DFT results

| Crystal | Symmetry | System | Method | Remark | Result | measured |
|---|---|---|---|---|---|---|
| beta-acetonitrile (C₂H₃N) | Cmc2₁, no. 36 | +1.5% uniaxial strain parallel to [010] | GLLB-SC | - | calculated band gap 9.90 eV | - |
| Ca₄Ni₄Cd | C2/m, no. 12 | - | r2SCAN+rVV10 | - | calculated band gap 0.00 eV | - |
| AsSF | P2₁, no. 4 | - | r2SCAN+D3(BJ) | - | electron effective mass 0.68 electron masses | - |
| VTeS | P2/m | spins alternating (010) planes | r2SCAN+D3(BJ) | - | magnetic moment 0.02 μB per atom | - |
| HfPt₂Se₄Te₂ | Cm, no. 8 | - | r2SCAN+D3(BJ) | - | formation energy -0.71 eV per atom | - |
| NpSn₃ | Pm3̄m, no. 221 | +4.5% equibiaxial strain in (001) | PBEsol | - | volume 24.8 Å³ per atom | unstrained NpSn3 (Pm-3m): volume = 24.77 Å³/atom (diffraction) |
| Ir3PtAl4 | P2/m | - | PET-MAD-S 1.6 (machine-learned potential) | - | formation energy -0.92 eV per atom | - |
| CaSO₄ | I4₁/a, no. 88 | - | r²SCAN | - | formation energy -2.39 eV per atom | CaSO4 (Cmcm): formation enthalpy = -1434 kJ/mol (high-temperature oxide melt solution calorimetry) |
| SrPdO3 | P63/mmc | on the lattice of SrNiO3 | HSE06 | - | calculated band gap 2.83 eV | - |
| AlB4P3As2 | R3m | - | r²SCAN | - | lattice constant a 3.394 Å; lattice constant c 42.39 Å; density 3.688 g/cm³; mean distance to the nearest neighbour 2.020 Å | - |
| Ga₂B₂P₃Sb | R3m, no. 160 | - | HSE06 | doubtful: it includes the strain energy of another functional's geometry | formation energy -0.14 eV per atom | - |
| HgI | F4̄3m, no. 216 | at a pressure of 0.5 GPa | RPA@r2SCAN | - | enthalpy relative to the I4/mmm structure 515.1 meV/atom | - |
| ordered KPt₂Se₀.₅S₂.₅ | Cm, no. 8 | - | HSE06 | - | formation energy -0.83 eV per atom | - |
| RhPtAl₂ | Fm3̄m, no. 225 | - | MACE-MPA-0 (machine-learned potential) | - | formation energy -1.00 eV per atom | - |
| Mo2CrPdN | P4/mmm | - | MACE-MPA-0 (machine-learned potential) | - | lowest optical phonon at the zone centre (negative if imaginary) 96.29 cm⁻¹ | - |
| Ga₄Al₃N₂As₅ | R3m, no. 160 | - | GFN1-xTB (tight binding) | - | volume 19.9 Å³ per atom | - |